Simulation summary

| compound | space group | theory | volume [Å³/atom] | measured |
|---|---|---|---|---|
| MoTlO3 | P4mm, no. 99 | DFT (r2SCAN) | 16.5 | - |
| Lu2SCl4 | P-1, no. 2 | DFT-PBE | 27.7 | - |
| Cr2MgLi2O5 | C2, no. 5 | r2SCAN+U | 8.7 | - |
| In3Lu | Pm-3m, no. 221 | DFT (r2SCAN) | 23.7 | volume = 23.59 Å³/atom (diffraction) |
| Ga2AcSi2 | I4/mmm, no. 139 | DFT (r2SCAN) | 20.9 | - |
| Mg2ScRuO6 | P-1 | DFT (r2SCAN) | 10.8 | - |
| PtScSi | Pnma, no. 62 | DFT (r2SCAN) | 16.6 | - |
| ytterbium hexaboride (YbB6) | Pm-3m, no. 221 | DFT (r2SCAN) | 9.9 | - |
| dolomite CaMg(CO3)2 | R-3 | DFT-PBE | 11.1 | volume = 10.67 Å³/atom (297 K, diffraction) |
| TcMnI2Br4 | C2, no. 5 | r2SCAN+U | 33.2 | - |
| VMnF6 | R-3, no. 148 | DFT (r2SCAN) | 12.9 | - |
| CuBiCs2Cl6 | P4mm, no. 99 | HSEsol | 28.8 | - |